crystal; space group; functional; remark; result; expt.
wurtzite CdSe; -; PBE; -; "theoretical density 5.325 g cm⁻³; mean NN distance 2.685 Å; a 4.388 Å; c lattice constant 7.160 Å; average distance from the Se site to its 4 nearest neighbors 2.686 Å"; density 5.74 g/cm³ (300 K), a = 4.298, c = 7.002 Å (wurtzite, 298 K, X-ray diffraction)
tetragonal CSi5; I-4m2; GFN1-xTB (tight binding); without LO-TO splitting; highest-frequency Γ mode without LO–TO splitting 503 cm⁻¹; -
monoclinic HfTiGeSi3; C2; PET-OMAD-S (machine-learned potential); -; atomic volume 15 A^3/atom; -
cubic ScPb2TaO6; -; PBE; -; "a 8.203 Å; theoretical density 8.859 g cm⁻³; mean NN distance 2.190 Å"; a = 8.136 Å (powder X-ray diffraction)